DFT results

- ZrTiO4 in P-4m2, tetragonal, at 6 GPa: SevenNet-0 (machine-learned potential) cell volume per atom 10.5 Å³ per atom
- EuCo4C in P6/mmm, hexagonal: PBE+U heat of formation 0.07 eV per atom
- Al3Fe in Pm-3m, cubic: PBE+SOC (remark: doubtful) K_0 129 GPa
- MgCo6Ge6 in P6/mmm, +1.2% uniaxial strain along [11-20]: PET-OMAD-S (machine-learned potential) cell volume per atom 12.7 Å³ per atom [experiment: unstrained MgCo6Ge6 (P6/mmm): volume = 13.27 Å³/atom (diffraction)]
- LiRhCuBi in F-43m, cubic: GGA-PBE near-Fermi-level density of states (DOS, window half-width ≈ 0.2 eV) 0.644 states/eV per atom, mean magnitude of the group velocity on the Fermi surface 4.662 10⁵ m/s
- Ni: DFT-LDA K_0 261 GPa [experiment: bulk modulus = 177 GPa (polycrystal, 293 K, soft)]
- Zr3NbMo2N6 in Cm, monoclinic, -0.5% biaxial strain in the (010) plane: GGA-PBEsol near-Fermi-level density of states (DOS, window half-width ≈ 0.4 eV) 0.307 states/eV per atom, strain energy 1.088 meV per atom, avg. in-plane stress (+ = tension) -2.995 GPa
- L12 MnNi3: GGA-PBEsol magnetization M 1.13 Bohr magnetons per atom [experiment: saturation moment per atom = 1.1 μB (Cu3Au type, 0 K, ordered state)]
- InAl2N3 in P6_3mc, hexagonal, +3.38% shear strain between [1-100] and [0001]: HSE06@PBE calculated smallest valence-to-conduction band gap at the same k-point 2.429 eV
- ZrVTi2Ge2Si6 in C2, monoclinic: GGA-PBEsol heat of formation -0.58 eV per atom
- Sr2MnSn2O7 in P-42_1m, tetragonal: PBE+U maximum site-projected spin moment 4.550 μB
- Pb2TiRuO6 in P4/mmm, tetragonal: GGA-PBE wavenumber of the lowest-lying optical phonon at the Brillouin zone centre (negative if imaginary) -85.72 cm⁻¹
- CsRbPtCl6 in F-43m, cubic, at 8 GPa: HSE06@PBE calculated electronic band gap 2.68 eV
- hexagonal Na3Sb in P63/mmc, +2.4% biaxial strain in the (11-20) plane, other dimensions held: HSE06@PBE calculated smallest valence-to-conduction band gap at the same k-point 0.867 eV [experiment: Na3Sb (hexagonal, P63/mmc): band gap = 1.1 eV (n-type photocathode)]
- ScInAl2N4 in I-4, +1.2% uniaxial strain along [001]: GGA-PBEsol a-axis length 4.663 Å, length of lattice vector c 9.181 Å, crystallographic density D_x 4.488 g/cm³, mean nearest-neighbor separation 1.959 Å, shortest N–X distance (X in the first shell) 1.904 Å, maximum distance from N to its first-shell neighbors 2.160 Å
- Pb3SnTe4 in P4/mmm, tetragonal, -2.4% biaxial strain in the (001) plane: PET-OMAD-S (machine-learned potential) strain energy 15.93 meV per atom, avg. in-plane stress (+ = tension) -3.426 GPa
- TaIrO4 in Pmn21: GGA-PBEsol cell volume per atom 11.2 Å³ per atom
- α-PbO2-type SnO2: GGA-PBEsol (remark: doubtful) static ε_r 12.8 [experiment: SnO2 (P42/mnm): static permittivity = 9 (ceramic)]
- Nb2CuAl in Pmmm, +1% biaxial strain in the (001) plane, other dimensions held: BLYP calculated electronic band gap 0.00 eV
- MgLa2O4 in I4/mmm, -0.8% biaxial strain in the (001) plane: GGA-PBE (remark: doubtful) hole conductivity effective mass (directional harmonic mean) 1.512 m0
- KNbSe2 in P6_3/mmc, hexagonal, -2% biaxial strain in the (0001) plane: GGA-PBE calculated electronic band gap 0.73 eV
- alpha-Ti3AlC2: LDA (VWN) near-Fermi-level density of states (DOS, window half-width ≈ 0.4 eV) 0.328 states/eV per atom
- InBN2 in P3m1, trigonal: PET-OMAD-S (machine-learned potential) cell volume per atom 10.5 Å³ per atom
- InAlPBi in Pmm2, orthorhombic: GGA-PBE a-axis length 4.283 Å, lattice parameter b 4.396 Å, length of lattice vector c 6.234 Å, crystallographic density D_x 5.401 g/cm³, mean nearest-neighbor separation 2.579 Å